Calculated properties

compound & symmetry & system & method & remark & workfunction [eV] & experiment \\
\hline
ordered W₀.₅Mo₀.₅N & Pnnm & (100) slab, 7.3 Å thick layer & PBE+rVV10L & - & 4.6 & - \\
ruthenium nickel germanide (RuNiGe₂) & Pmn2₁ & (010) slab, 5.6 Å thick layer & MS2 & - & 4.7 & - \\
fcc copper & - & (110) slab, 19.3 Å thick layer & DFT-PBEsol & - & 4.4 & work function 4.48 eV (single crystal, (110) face, photoelectric yield) \\
W₃S₅Se & - & neutral tungsten monovacancy (next to 4 S and 2 Se) in a sheet, 27 atoms/cell & DFT-HSE06 & doubtful & 5.4 & - \\
hafnium molybdenum nitride (HfMoN₂) & P6̄m2 & (112̄0) slab, 8.9 Å thick layer & DFT-PBEsol & - & 4.0 & - \\
cadmium & Fm3̄m & (111) slab, 7.6 Å thick layer & PW91 & - & 4.1 & Cd (P63/mmc): work function 4.1 eV (average value) \\
lead titanium telluride (PbTiTe₃) & R3m & 2D slab, 2-layer slab & rev-vdW-DF2 & - & 5.1 & - \\
ordered W₀.₅Mo₀.₅ & Cmme & (010) slab, 8.9 Å thick layer & DFT (LDA) & - & 5.0 & - \\
monteponite (cadmium oxide) & - & (110) slab, 8.3 Å thick layer & DFT-r2SCAN & - & 4.9 & - \\
Y-Mn-Al compound YMnAl & P4/nmm & (100) slab, 6.3 Å thick layer & DFT-r2SCAN & - & 3.5 & - \\
ordered Ga₀.₅In₀.₅Sb & P3m1 & (112̄0) slab, 8.8 Å thick layer & AM05 & doubtful & 4.8 & - \\
SrSi2 & P4332 & (001) surface, 4.9 Å film & DFT-PBEsol & - & 3.3 & - \\
L10 AuAg & P4/mmm & (110) surface, 10.3 Å film & DFT-PBEsol & - & 4.5 & - \\
Mn2AlSb & - & (100) film, about 10 Å thick (on the ordered crystal's own axes), with Pb for the outermost Sb & DFT-r2SCAN & - & 4.2 & - \\
rock salt titanium nitride & Fm3̄m & (001) slab, 10.5 Å thick layer & DFT-r2SCAN & - & 2.8 & TiN (Fm-3m): work function 3.74 eV \\
TiNbO4 & Imm2 & (100) surface, 5.9 Å film & DFT (LDA) & - & 4.1 & - \\
beryllium zinc oxide (Be₃ZnO₄) & - & thin film exposing the (010) face, approximately 10 Å thick, indexed in the unit cell of the ordered structure & DFT-PBE & - & 4.6 & - \\
ordered Sc₀.₅In₀.₅N & I4₁/amd & (001) slab, 4.5 Å thick layer & DFT (LDA) & - & 4.2 & - \\
niobium disilicide & - & thin film exposing the (0001) face, thickness ~9 Å, Ti replacing the outermost Nb atoms & DFT-PBE & - & 3.9 & - \\
TaAsP & C2/m & (010) slab, 5.0 Å thick layer & DFT-r2SCAN & - & 4.7 & - \\
yttrium hexaboride & Pm3̄m & (111) slab, 7.0 Å thick layer & DFT-PBEsol & - & 5.0 & YB6 (Pm-3m): work function 2.2 eV \\
hexagonal diamond tin & P6₃/mmc & (0001) slab, slab thickness 18.9 Å, H-passivated & PBE+SOC & - & 4.4 & - \\
ordered W₀.₄Mo₀.₆ & C2/m & (100) slab, 12.9 Å thick layer & DFT-PBE & - & 4.1 & - \\
delafossite CuRhO₂ & R3̄m & (101̄0) slab, 3.6 Å thick layer & DFT-PBEsol & - & 5.5 & - \\
zirconium titanium vanadium nitride (Zr₂Ti₂VN₅) & Imm2 & (010) slab, 6.5 Å thick layer & DFT-PBEsol & - & 2.8 & - \\
Pt-Ni compound Pt₂Ni & - & thin film exposing the (0001) face, thickness ≈ 13 Å, indexed as {111} in the underlying cubic cell & DFT-PBEsol & - & 5.5 & - \\
ordered MnSe₀.₅Te₀.₅ & R3m & (112̄0) slab, 8.5 Å thick layer & DFT-PBEsol & not the ground state & 4.8 & - \\
BiScSeTe₂ & - & neutral bismuth monovacancy in a sheet, 20 atoms/cell & DFT-PBEsol & doubtful & 5.3 & - \\
fcc ytterbium & Fm3̄m & (001) slab, 5.4 Å thick layer & DFT-HSE06 & doubtful & 2.4 & Yb (Fm-3m): work function 2.6 eV (approximate value) \\
iridium molybdenum oxide (IrMoO₅) & Amm2 & (010) slab, 9.8 Å thick layer & DFT-r2SCAN & - & 5.3 & - \\
hafnium niobium titanium carbide (HfNb₂TiC₄) & C2/m & (010) slab, 7.9 Å thick layer & DFT-r2SCAN & - & 3.7 & - \\
Hf₃C₂N & C2/m & (100) slab, 20.5 Å thick layer & DFT-PBEsol & - & 3.1 & - \\